First-principles data

When Y2AgCd (P4/mmm) (+2.4% biaxial strain in the (001) plane) is calculated with mBEEF (remark: doubtful), the energy difference ΔE with respect to the unstrained lattice is 9.423 meV per atom.

We ran LDA on Ta2Co2Ag (P4/mbm) and found that its volume is 14 Å³/atom.

When radium oxide (RaO) (Fm-3m) is calculated with HSE06, the B0 is 68 GPa.

When antifluorite Mg2Ge (Fm-3m) (+2% biaxial strain in the (111) plane) is calculated with MN12-SX, the calculated minimum direct energy gap is 0.861 eV. Experimentally, unstrained Mg2Ge (fluorite, Fm-3m) has a smallest direct gap of 1.6 eV (Γ15 to Γ1 transition, from optical spectra).

When Pb2HgZn2Se5 (R3m) is calculated with SevenNet-l3i5 (machine-learned potential), the formation enthalpy is -0.5 eV per atom.

We ran PBEsol+D3(BJ) on SnCd2S2Se (I4mm) (remark: doubtful: it includes the strain energy of another functional's geometry) and found that its formation enthalpy is -0.6 eV per atom.

When Co5Ti6 (Immm) is calculated with r²SCAN+rVV10, the calculated band-gap energy is 0.0 eV.

We ran SevenNet-l3i5 (machine-learned potential) on CaVIrGe2 (I-4m2) and found that its formation enthalpy is -0.5 eV per atom.

When BaNi2Zn3 (Cmcm) (+2.25% shear strain between [001] and [010]) is calculated with r²SCAN, the avg. NN distance rNN is 2.578 Å, the shortest bond length from Zn to its first coordination sphere is 2.438 Å and the d_max from Zn to its first coordination shell is 2.826 Å.

When simple cubic elemental silicon (+1.5% biaxial strain in the (001) plane) is calculated with AM05 (remark: doubtful: the k-mesh, or the interpolation on it, may be too coarse), the volume is 16 Å³/atom. Measurements on unstrained Si (Fd-3m) find a volume of 20.02 Å³/atom (298 K, diffraction).

When NaScTe2 (P63/mmc) is calculated with r²SCAN, the volume is 29 Å³/atom.

When AlB2-type tantalum diboride (-1.5% uniaxial strain along [0001], other dimensions held) is calculated with r²SCAN, the avg. NN distance rNN is 1.997 Å, the shortest bond length from Ta to its first coordination sphere is 2.418 Å and the d_max from Ta to its first coordination shell is 2.418 Å.

When CoNiAg2Al6 (Amm2) is calculated with BEEF-vdW (remark: doubtful: it includes the strain energy of another functional's geometry), the formation enthalpy is -0.1 eV per atom.

When PdNi2AgIn2 (Cmmm) is calculated with WC, the calculated band-gap energy is 0.0 eV.

We ran GAM on Pb4GaNbO8 (Cmmm) (at 2 GPa) and found that its direction-averaged hole mass mh (harmonic mean) is 0.468 m0.

When CdSn5Te6 (C2/m) is calculated with MACE-MPA-0 (machine-learned potential), the B0 is 38 GPa.

We ran r²SCAN+D3(BJ) on Zr2TiWS8 (P-3m1) and found that its mean density of states in a window of roughly ±0.4 eV centred on EF is 0.253 states/eV per atom.

We ran MACE-MPA-0 (machine-learned potential) on Lu5TiZn6 (Immm) (remark: without LO-TO splitting) and found that its ω_max(Γ) is 132 cm^-1.

When V3Se4Te2 (P-6m2) is calculated with PBEsol+SOC, the total magnetic moment per atom is 0.3 μB per atom.

We ran rVV10 on C6H2Br2N2O (P212121) (at 4 GPa) and found that its electron band mass is 3.30 m0.

We ran rev-vdW-DF2 on As2SSe2 (C2/m) and found that its calculated band-gap energy is 0.6 eV. In experiments on As2SSe2 (amorphous), the optical gap is 1.94 eV.

We ran r²SCAN on Ta3VCo2 (Fmm2) (+1.5% uniaxial strain along [001]) and found that its d_max from Co to its first coordination shell is 2.593 Å and its ⟨ε⊥⟩ is -0.583 %.

We ran MACE-MPA-0 (machine-learned potential) on Y3ScO6 (R-3) and found that its B0 is 140 GPa.

When FeP3O7 (C2221) is calculated with PBEsol (remark: not the ground state; doubtful), the mass per unit volume is 3.918 g/cm^3, the avg. NN distance rNN is 1.709 Å, the lattice parameter along the a axis is 6.722 Å, the b is 9.641 Å, the unit-cell parameter c is 6.821 Å and the avg. 1NN shell distance (P site) is 2.149 Å.

We ran PET-OMat-S (machine-learned potential) on KNiO6I (P312) (+2.4% uniaxial strain along [0001]) and found that its volume is 15 Å³/atom.

We ran PET-OMat-S (machine-learned potential) on CrPt6Cu (Fm-3m) (remark: without LO-TO splitting) and found that its ω_max(Γ) is 214 cm^-1.

We ran N12-SX on NiHf (R-3m) and found that its mean density of states in a window of roughly ±0.2 eV centred on EF is 0.487 states/eV per atom and its average vF is 5.926 10⁵ m/s.

We ran LDA on Ca2AuO2I (R-3m) (-0.75% biaxial strain in the (10-10) plane) and found that its volume is 20 Å³/atom.

When TaNb4Ru5 (P2/m) (at 7.5 GPa) is calculated with r²SCAN, the d_max from Ta to its first coordination shell is 2.641 Å and the volume strain εV is -2.791 %.

When hexaindium heptasulfide (In6S7) (P21/m) (-1.5% biaxial strain in the (010) plane) is calculated with r²SCAN, the volume is 23 Å³/atom. Measurements on unstrained In6S7 (P21/m) find a volume of 22.86 Å³/atom (diffraction).

We ran HSE06 on Mg3S2Te (P-3m1) (-3% uniaxial strain along [11-20], other dimensions held) and found that its calculated band-gap energy is 0.5 eV.

We ran rev-vdW-DF2 on H2ZnF4 (C2/m) and found that its formation enthalpy is -1.8 eV per atom.